Computed values

AgSn2Te3 (P-3m1)
functional: r2SCAN+rVV10
calculated band-gap energy: 0.00 eV

Zr15SbO32 (P1)
functional: PBE0
calculated band-gap energy: 1.94 eV

Eu5Ru2O12 (C2/m)
functional: HSE
calculated band-gap energy: 2.04 eV

IrIn31Sb32 (P-43m)
functional: HSE
calculated band-gap energy: 0.00 eV

Ba3ZnB5O10(PO4) (BZBP) (Pmn2_1)
functional: r2SCAN+rVV10
calculated band-gap energy: 5.53 eV

ordered Ba0.5Ca0.5Al2O4 (Imm2)
functional: HSE
calculated band-gap energy: 6.33 eV

Li3TaO4 (lithium orthotantalate) (P2/c)
functional: HSE
calculated band-gap energy: 6.23 eV
lab value: Li3TaO4 (alloy, Fm-3m): band gap = 4.65 eV

ZnBe2Te3 (Imm2)
functional: HSE
calculated band-gap energy: 2.67 eV

Hf3SnO8 (I-42m)
functional: HSE
calculated band-gap energy: 5.49 eV

AgZn2InS4 (I-4)
functional: r2SCAN+rVV10
calculated band-gap energy: 1.42 eV
lab value: Ag0.5In0.5ZnS2 (alloy): optical gap = 1.95 eV (solid solution of ZnS and AgInS2)

Ba16CoSc7Mo8O48 (Fmmm)
functional: r2SCAN+U
calculated band-gap energy: 0.85 eV

Ca2Mg2As2O (I4/mmm)
functional: r2SCAN+rVV10
calculated band-gap energy: 1.38 eV

MgBe2Te3 (Cmc2_1)
functional: r2SCAN+rVV10
calculated band-gap energy: 2.79 eV

La2Sn2O7 (lanthanum stannate) (P2_1/c)
functional: HSE
calculated band-gap energy: 3.60 eV
lab value: La2Sn2O7 (cubic, Fd-3m): optical gap = 3.93 eV (hydrothermal powder, 13 nm crystallites, from absorption edge, UV-vis diffuse reflectance)

As4S4 (tetraarsenic tetrasulfide) (C2/c)
functional: HSE
calculated band-gap energy: 2.37 eV
lab value: As4S4 (realgar, P21/c): band gap = 2.5 eV

Zn2SnSiN4 (Pmn21)
functional: DD-r2SCANH with spin-orbit coupling
calculated band-gap energy: 2.96 eV